Simulation summary

| Compound | Symmetry | System | Method | Remark | Result | measured |
|---|---|---|---|---|---|---|
| tetragonal scandium oxide Sc₂O | No. 141 | - | WC | - | density of states within about 0.2 eV of the Fermi level 0.761 states/eV per atom | - |
| tetragonal Ga₃BN₂P₂ | No. 115 | - | OFR2 | - | electron effective mass 0.14 m_e | - |
| Cu2PS4 | I-42m | -1.2% biaxial strain in the (001) plane | PBEsol | - | density of states within about 0.2 eV of the Fermi level 0.820 states/eV per atom; energy relative to the unstrained cell 0.427 meV/atom; mean in-plane stress, positive in tension -0.333 GPa | - |
| rhombohedral Hg₇S₅Se₂ | No. 160 | - | PET-OMAD-S (machine-learned potential) | - | formation energy -0.19 eV/atom | - |
| orthorhombic silver gallium selenide AgGaSe₂ | No. 38 | - | N12 | - | volume 22.8 Å³/atom | AgGaSe2 (I-42d): volume = 24.42 Å³/atom (diffraction) |
| rhombohedral Al₄BSb₅ | No. 160 | - | HSE06 | doubtful | calculated smallest direct gap 0.228 eV | - |
| wurtzite CdTe | - | -1% uniaxial strain along [0001] | HSE06 | - | calculated smallest direct gap 1.583 eV; energy relative to the unstrained cell 0.602 meV/atom; uniaxial stress, positive in tension -0.545 GPa | CdTe (wurtzite, P63mc): band gap = 1.53 eV (nanostructure, micro-photoluminescence) |
| CPb3 | P3m1 | - | HSE06 | - | volume 26.6 Å³/atom | - |
| AgZnAsO4 | I-4 | +0.75% biaxial strain in the (001) plane | PBEsol+D3 | - | calculated smallest direct gap 1.524 eV | - |
| orthorhombic intermetallic ZnIn₂ | No. 65 | on the lattice of MgIn2 | PBEsol | - | density of states within about 0.2 eV of the Fermi level 0.428 states/eV per atom; Drude plasma energy (mean over directions) 10.07 eV; resistivity times mean free path, ρλ (mean over directions) 7.061 10⁻¹⁶ Ω m² | - |
| Sn2CP4 | Aea2 | - | r2SCAN | - | density 3.426 g/cm³; mean distance to the nearest neighbour 2.157 Å; lattice constant a 6.858 Å; lattice constant b 16.21 Å; lattice constant c 6.512 Å; mean distance from the P site to its first shell of neighbours 2.325 Å | - |
| tetragonal niobium vanadium silicide Nb₂VSi₂ | No. 127 | - | PBEsol | - | bulk modulus 205 GPa | - |
| rhombohedral intermetallic Ru₂CoAl₄ | No. 166 | - | MACE-MPA-0 (machine-learned potential) | without LO-TO splitting | highest zone-center phonon 334 cm-1 | - |
| hexagonal intermetallic Ti₃Bi | No. 194 | - | PET-MAD-S 1.6 (machine-learned potential) | - | highest zone-centre vibration of the computed cell 283.0 cm⁻¹ | - |
| hexagonal Al₂TeSe | No. 187 | - | optPBE-vdW | - | elastic constant C13 7.49 GPa; elastic constant C33 24.94 GPa; elastic constant C44 6.43 GPa; Poisson's ratio (Hill average) 0.248 | - |
| tetragonal Ga₂GeTe | No. 122 | +2% biaxial strain in the (001) plane | PBEsol | - | energy relative to the unstrained cell 5.230 meV/atom; mean in-plane stress, positive in tension 1.550 GPa | - |
| Ti4N5 | I4/m | - | r2SCAN | - | volume 10.2 Å³/atom | - |
| MgCa2F6 | P-31m | - | PET-MAD-S 1.6+D3(BJ) (machine-learned potential) | - | lowest optical phonon at the zone centre (negative if imaginary) -93.19 cm⁻¹ | - |
| Ti2MoAu | Fm-3m | - | WC | - | calculated band gap 0.00 eV | - |
| orthorhombic Cu₂GeSe₃ | - | -0.5% biaxial strain in the (010) plane | HSE06 | - | energy relative to the unstrained cell 0.404 meV/atom; mean in-plane stress, positive in tension -0.605 GPa | - |
| Au5Sn | R32 | at 5 GPa | HSE06 | without LO-TO splitting | highest zone-center phonon 145 cm-1 | - |
| rhombohedral cesium sodium rhodium chloride CsNa₂RhCl₆ | No. 148 | on the lattice of CsAg2RhCl6 | r2SCAN | - | mean distance to the nearest neighbour 2.550 Å; mean distance from the Na site to its 6 nearest neighbours 2.776 Å | - |
| Ga3PAsSb | Imm2 | - | PBEsol | - | bulk modulus 66 GPa | - |
| monoclinic Ba₂Ag₅YSe₅S | No. 8 | - | r2SCAN | - | calculated smallest direct gap 1.569 eV | - |
| triclinic CuC₂NH₂Br | No. 2 | +2.4% biaxial strain in the (010) plane, other dimensions held | r2SCAN+D3(BJ) | - | calculated smallest direct gap 1.253 eV | - |
| Sr2CdSb2 | Cmc21 | - | r2SCAN | - | lowest optical phonon at the zone centre (negative if imaginary) 52.10 cm⁻¹; mean lattice thermal conductivity at 300 K 1.354 W/(m K); mean lattice thermal conductivity at 300 K with a single isotope of each element 1.357 W/(m K) | - |
| rhombohedral Al₅As₂Sb₃ | No. 160 | on the lattice of Ga5As2Sb3 | HISS | - | calculated band gap 1.55 eV | - |
| tetragonal hafnium tantalum molybdenum carbide HfTa₂Mo₃C₆ | No. 123 | - | r2SCAN+D3(BJ)-ATM | - | volume 10.9 Å³/atom | - |
| tetragonal intermetallic Hf₄RhZn | No. 123 | +3% biaxial strain in the (001) plane | HSE06 | - | density of states within about 0.2 eV of the Fermi level 0.418 states/eV per atom; energy relative to the unstrained cell 19.22 meV/atom; mean in-plane stress, positive in tension 5.657 GPa | - |
| tetragonal cesium gold cadmium iodide Cs₂AuCdI | No. 129 | at 8 GPa | HSE06 | without LO-TO splitting | highest zone-center phonon 134 cm-1 | - |
| tetragonal Ti₂Pd₂Ni₂InAl | No. 115 | - | PET-OMat-S (machine-learned potential) | - | bulk modulus 147 GPa | - |
| trigonal Ga₅Al₃P₅As₃ | No. 156 | - | LDA | - | calculated band gap 1.01 eV | - |